Calculated properties

Ta2Ni3Ge (P63/mmc)
functional: DFT (r2SCAN)
calculated band-gap energy: 0.00 eV

monoclinic Pd13Ge2 (C2/m)
functional: DFT (r2SCAN)
calculated band-gap energy: 0.00 eV

orthorhombic Mg5Se4S (Cmc2_1)
functional: HSEsol
calculated band-gap energy: 3.63 eV

cubic La3Ag3Sb4 (I-43d)
functional: hybrid DFT (HSE06)
calculated band-gap energy: 0.82 eV

monoclinic NdBrF2 (P2_1/m)
functional: hybrid DFT (HSE06)
remark: 4f levels left out
calculated band-gap energy: 5.64 eV

tetragonal TiSnO4 (P-42_1m)
functional: DD-r2SCANH with spin-orbit coupling
calculated band-gap energy: 3.98 eV

trigonal Tl2HfF6 (P-3m1)
functional: DFT (r2SCAN)
calculated band-gap energy: 5.40 eV

VMo3Sb4O4F36 (P1)
functional: r2SCAN+rVV10
calculated band-gap energy: 1.66 eV

monoclinic Cu2MgIn2S5 (Cm)
functional: an optimally tuned hybrid with spin-orbit coupling
calculated band-gap energy: 1.48 eV

K2Ga4O7 (P-31m)
functional: r2SCAN+rVV10
calculated band-gap energy: 3.80 eV

BiSb7F40 (P-1)
functional: hybrid DFT (HSE06)
calculated band-gap energy: 4.48 eV

okayamalite (Ca2SiB2O7)
functional: DFT (r2SCAN)
calculated band-gap energy: 6.61 eV

triclinic PbTe8Se7O32 (P1)
functional: r2SCANh
calculated band-gap energy: 2.83 eV

sillimanite (Al2SiO5)
functional: hybrid DFT (HSE06)
calculated band-gap energy: 7.07 eV
experiment: band gap 9.1 eV (single crystal, XPS valence edge plus core-level electron energy loss onset)

C5H9O2N (P21/c)
functional: hybrid DFT (HSE06)
calculated band-gap energy: 6.56 eV

MnCl2 (P-3m1)
functional: hybrid DFT (HSE06)
calculated band-gap energy: 5.23 eV

ZrTiZn2 (P4/mmm)
functional: DFT (r2SCAN)
calculated band-gap energy: 0.00 eV

orthorhombic InAl2N3 (Cmc2_1)
functional: DD-RSH-CAM with spin-orbit coupling
calculated band-gap energy: 4.05 eV

monoclinic CdZn31O16Se16 (C2)
functional: r2SCANh
calculated band-gap energy: 1.75 eV

trigonal MgZn4Se5 (P3m1)
functional: hybrid DFT (HSE06)
calculated band-gap energy: 2.57 eV

orthorhombic CaMgO2 (Pmmn)
functional: DFT (r2SCAN)
calculated band-gap energy: 5.08 eV

orthorhombic MgCd2Se2S (Imm2)
functional: hybrid DFT (HSE06)
calculated band-gap energy: 2.24 eV

La3Pd3Zn3H2 (P-62m), no spin
functional: DFT (r2SCAN)
calculated band-gap energy: 0.00 eV

zinc-blende HgSe (F-43m)
functional: HSEsol
calculated band-gap energy: 0.00 eV
experiment: band gap 0.0 eV (zero-gap material)